In3Ga5P2As6 (R3m), at 3 GPa by r2SCANh+SOC -> theoretical smallest direct gap 0.883 eV
3C-silicon carbide (F-43m), (111) plane strained biaxially by -0.5% by EDIP (force field) -> volume 10.3 Å³/atom; vs observed: unstrained SiC (F-43m): volume 10.35 Å³/atom (diffraction)
PdPb2 (I4/mcm), constrained to the PdIn2 lattice by HSE12s (remark: without LO-TO splitting) -> top optical phonon 183 cm-1
CGe7 (P3m1) by PBEsol -> lowest optical phonon at the zone centre (negative if imaginary) 49.88 cm⁻¹
Nowotny–Juza lithium zinc arsenide, -1% strain applied along the [110] axis by r2SCAN -> volume 17.1 Å³/atom
PtZn2 (I4/mmm) by r2SCAN -> density of states within about 0.2 eV of the Fermi level 0.368 states/eV per atom, mean Fermi velocity 7.198 10⁵ m/s, Drude plasma energy (mean over directions) 7.166 eV, Drude plasma energy (in the basal plane) 6.288 eV, Drude plasma energy (along c) 8.659 eV, resistivity times mean free path, ρλ (mean over directions) 9.384 10⁻¹⁶ Ω m²
KCoO2 (P4/nmm), -1% biaxial strain in the (001) plane by r2SCAN+rVV10 (remark: not the ground state) -> volume 13.9 Å³/atom; vs observed: unstrained KCoO2 (P4/nmm): volume 14.36 Å³/atom (diffraction)
vanadium(II) bromide (VBr2) (P-3m1) by BEEF-vdW -> largest spin moment on one atom 2.705 μB